DFT results

HSE06+D3(BJ) predicts that triclinic C18H12CuS12 [P-1] has a ΔHf of 0.06 eV per atom.
PBEsol gives trigonal AlAu6La2 [P-3m1] (+1.6% [0001] uniaxial strain) a computed band gap of 0.00 eV.
LDA predicts that hexagonal B2Ir3Pu [P6/mmm] (biaxial ε∥ = +0.8%, (0001) plane) has a magnetization M of 0.86 μ_B/atom.
HSE06 predicts that tetragonal GaMoTi4 [P4/mcc] has a bulk modulus B0 of 137 GPa.
AM05 gives hexagonal In5PdY3 [P-62m] (-1.5% [1-100] uniaxial strain) a density of states N(E) averaged over approximately EF ± 0.2 eV of 0.317 states/eV per atom.
rVV10 gives triclinic C14H16Cl2N2O6 [P-1] (biaxial ε∥ = -2.4%, (100) plane) a volume of 9.3 Å3/atom. Experimentally, unstrained C14H16Cl2N2O6 (P-1) has a volume of 9.91 Å³/atom (180 K, diffraction).
r2SCAN predicts that monoclinic Cl6CuMnTl2 [C2/m] (all spins aligned parallel) has a volume of 23.5 Å3/atom.
r2SCAN predicts that CoPd4Ni2Cu [P4mm] has a density of states N(E) averaged over approximately EF ± 0.2 eV of 0.957 states/eV per atom, a DOS spin polarization near EF of -67.36 % and a largest local spin magnetic moment μ_spin of 2.204 μB.
rVV10 predicts that cubic krypton [Im-3m] has an E − E_hcp of 7.34 meV atom⁻¹.
B3LYP predicts that monoclinic HgSe2Zn [P2_1/m] (in the ZnHgS2 lattice) has a computed direct band gap of 1.425 eV.
MACE-MPA-0 (machine-learned potential) predicts that tetragonal Ba2F6Fe [I4/mmm] (remark: doubtful: it relaxed to a cell whose proportions differ from the given one's by over 8%; without LO-TO splitting) has a highest phonon wavenumber at q = 0 (without LO–TO splitting) of 416 cm⁻¹.
PBEsol predicts that monoclinic MnO4Pd [P2_1/c] has a largest local spin magnetic moment μ_spin of 2.437 μB.